With DFT-r2SCAN, we obtain for Sc4SSe5 in C2/m (+1.6% uniaxial strain along [100]) a longest distance from Sc to its first shell of neighbours of 2.842 Å and a mean transverse strain of -0.410 %.

With PET-OMat-S (machine-learned potential), we obtain for Ta3NbRu3Co in Amm2 a volume of 16 Å³/atom.

With mBJ, we obtain for orthorhombic Cu2Se2TeTi in Imm2 ((001) biaxial strain, ε = +3%) a calculated band gap of 0.5 eV.

With GW (G0W0 from r2SCAN), we obtain for monoclinic Al3As4In3P2 in Cm (under 1 GPa) a calculated band gap of 1.8 eV.

With DFT-PBEsol, we obtain for Cr3Te4 in R-3 (on the lattice of Mo3Te4) a density of states within about 0.4 eV of the Fermi level of 0.684 states/eV per atom, a shear modulus (Hill average) of 13.31 GPa, a Young's modulus (Hill average) of 32.05 GPa, an elastic constant C11 of 40.11 GPa, an elastic constant C12 of 8.04 GPa and an elastic constant C13 of 9.32 GPa.

With optPBE-vdW, we obtain for tetragonal Al5Co4Mn in P4/mmm (remark: doubtful: it includes the strain energy of another functional's geometry) a formation energy of -0.5 eV/atom.

With DFT-r2SCAN, we obtain for orthorhombic NbSn2 in Fddd a density of states within about 0.4 eV of the Fermi level of 0.495 states/eV per atom.

Calculations on tetragonal CoCu5Pt2 in I4/mmm (at the lattice parameters of CoPt2Ni5) with PBEsol+DMFT yield a largest lasting moment of a d shell in the paramagnet of 1.591 μB, a largest instantaneous moment of a d shell of 1.814 μB and a mass enhancement of the quasiparticles of 3.613.

With GFN1-xTB (tight binding), we obtain for trigonal Al2Ga2NP3 in P3m1 a bulk modulus of 73 GPa.

With PBEsol+DMFT, we obtain for inverse Heusler CoGeMn2 (under uniaxial strain of +3.6% in the [110] direction, other dimensions fixed) a largest lasting moment of a d shell in the paramagnet of 2.878 μB and a largest instantaneous moment of a d shell of 3.180 μB.

With DFT-PBEsol, we obtain for orthorhombic Mo2Ta3W3 in Cmm2 a formation energy of -0.1 eV/atom.

With HSE06+D3(BJ), we obtain for C18H14N2O2S2 in P21/c a calculated smallest direct gap of 2.711 eV. When it is measured, the optical gap is 2.46 eV (diffuse reflectance).

Calculations on monoclinic CaCu2SSe3Si in Cm with PET-OMat-S (machine-learned potential) yield a lowest optical phonon at the zone centre (negative if imaginary) of 29.10 cm⁻¹.

Calculations on orthorhombic Co2Ta in Cmmm with WC yield a density of states within about 0.2 eV of the Fermi level of 0.551 states/eV per atom.

Calculations on Ti2Rh in I4/mmm (+3% uniaxial strain along [001]) with revTPSS yield a density of states within about 0.2 eV of the Fermi level of 0.459 states/eV per atom and a mean Fermi velocity of 4.229 10⁵ m/s.

With DFT-HSE06, we obtain for triclinic Al2AsP in P1 a calculated band gap of 2.0 eV.